When BiScSe2Te (R3m, rhombohedral) is calculated with PBE, the harmonic mean of the directional hole effective masses is 0.944 m0.

We ran PET-MAD-S 1.6 (machine-learned potential) on Sb (Pm-3m) and found that its mean atomic volume is 29 Å³/atom. Experimentally, Sb (Pm-3m) has a volume of 31.55 Å³/atom (diffraction).

When InGa2AlO6 (R3, rhombohedral) (+2.4% (0001) biaxial strain) is calculated with PBE, the CBM effective mass is 0.22 m0.

We ran PBEsol on Pt3Fe2Ni (Pmm2, orthorhombic) (constrained to the Mn3Fe2Ni lattice) and found that its net spin moment is 0.7 Bohr magnetons per atom.

When Ni3Ag3Sb2 (P4mm, tetragonal) is calculated with PBE, the calculated energy band gap is 0.0 eV.

When HfSnS4 (P4/mmm, tetragonal) (at 1 GPa) is calculated with PBE, the cell parameter a is 4.434 Å, the unit-cell parameter c is 6.409 Å, the volumetric mass density is 5.606 g/cm3, the mean NN distance is 2.690 Å and the mean distance between the sulfur site and the 9 closest atoms is 2.939 Å.

When CaHfO2F2 (R3m) is calculated with SevenNet-0 (machine-learned potential), the compression modulus is 129 GPa.

When PBr3 (P6_3, hexagonal) (+0.5% (0001) biaxial strain) is calculated with PBE0, the calculated direct gap E_g,dir is 4.779 eV.

When KTaO3 (R-3) is calculated with PBEsol (remark: without LO-TO splitting), the ω_max(Γ) is 775 cm-1. When KTaO3 (Pm-3m) is measured, the highest zone-centre phonon is 543 cm⁻¹ (powder, 300 K, infrared reflectivity).

When ThCN (C2/m, monoclinic) (-1% (100) biaxial strain) is calculated with r2SCAN (remark: without LO-TO splitting), the ω_max(Γ) is 1898 cm-1.

We ran PBEsol on TiNbN2 (P-6m2) and found that its mean atomic volume is 10 Å³/atom.

We ran AM05 on LaFeO3 (P-3m1) and found that its maximum spin magnetic moment on a single atom is 3.981 Bohr magnetons. In experiments on LaFeO3 (Pnma), the ordered moment is 3.77 μB (powder, for Fe, time-of-flight neutron diffraction).

When InGa3Al2N6 (Cm, monoclinic) ((001) biaxial strain, ε_∥ = +2%, ε_⊥ = 0) is calculated with HSE06@PBE, the calculated direct gap E_g,dir is 2.669 eV.

We ran rev-vdW-DF2 on 1T-PtSe2 (P-3m1) (remark: without LO-TO splitting) and found that its ω_max(Γ) is 217 cm-1.

When BiCl3 (Pm-3m, cubic) (+2% (001) biaxial strain) is calculated with PBE, the mean atomic volume is 42 Å³/atom. In experiments on unstrained BiCl3 (Pna21), the volume is 27.58 Å³/atom (diffraction).

When Ga5AlPAs5 (P3m1, trigonal) (uniaxial strain ∥ [1-100]: +1%) is calculated with SevenNet-0 (machine-learned potential), the energy difference ΔE with respect to the unstrained lattice is 0.550 meV per atom and the uniaxial stress σ (positive in tension) is 0.759 GPa.